First-principles data

| compound | symmetry | case | functional | remark | result | measured |
|---|---|---|---|---|---|---|
| Sr$_5$CaO$_6$ | C2/m | - | PBEsol0 | - | calculated minimum direct band gap 5.581 eV | - |
| rhombohedral perovskite potassium niobium oxide | - | +2% biaxial strain in (0001), no Poisson relaxation | DFT (PBEsol) | - | frequency of the lowest Γ-point optical mode (negative values denote imaginary frequencies) 156.9 cm^-1; average electronic part of the relative permittivity 5.206; n$_∞$ (orientational average) 2.282; birefringence n$_∥$ − n$_⊥$ relative to the optic axis -0.140 | unstrained KNbO3 (Amm2): electronic permittivity 4.5 (single crystal, at 1060 nm, square of refractive index at 1.06 um), refractive index 2.33 (at 633 nm); unstrained KNbO3 (orthorhombic, Amm2): size of the birefringence 0.1789 (single crystal, at 532 nm) |
| ordered CdS$_{0.2}$Te$_{0.8}$ | R3m | same cell size and shape as Hg$_5$STe$_4$ | HSE06 hybrid DFT | - | calculated energy band gap 1.09 eV | - |
| WIr | I4$_1$/amd | - | r²SCAN+rVV10 | - | DOS near E$_F$ (about ±0.2 eV) 0.742 states/eV per atom; mean Fermi speed 5.097 10⁵ m/s | - |
| LiO$_8$ | P$\bar{1}$ | - | HSE06+D3(BJ) | - | volume 10.4 Å^3/atom | - |
| CrB-type yttrium monosilicide | Cmcm | - | HSE06 hybrid DFT | - | volume 21.5 Å^3/atom | - |
| BaZnCdO$_3$ | Imm2 | - | r2SCAN meta-GGA | - | average electronic part of the relative permittivity 4.602; n$_∞$ (orientational average) 2.145 | - |
| lonsdaleite elemental silicon | - | -0.75% isotropic strain within the (0001) plane | DFT-LDA | - | volume 19.4 Å^3/atom | unstrained Si (Fd-3m): volume 20.02 Å³/atom (diffraction) |
| Cs$_3$TeH | Pm$\bar{3}$m | - | DFT (PBEsol) | without LO-TO splitting | top zone-centre optical mode 603 cm^-1 | - |
| Mg$_5$ZnS$_2$Te$_4$ | P3m1 | - | r2SCAN meta-GGA | - | ΔH$_f$ -1.12 eV per atom | - |
| ZnSiPSb | Cc | +1.5% biaxial strain in (001), no Poisson relaxation | r2SCAN meta-GGA | - | ΔE vs. the undeformed cell 5.069 meV atom⁻¹; mean in-plane stress (negative in compression) 2.294 GPa | - |
| cubic caesium cadmium chloride | - | +4.5% isotropic strain within the (001) plane | HSE06@PBE | - | calculated minimum direct band gap 3.342 eV | unstrained CsCdCl3 (P63/mmc): optical gap 4.75 eV (optical absorption) |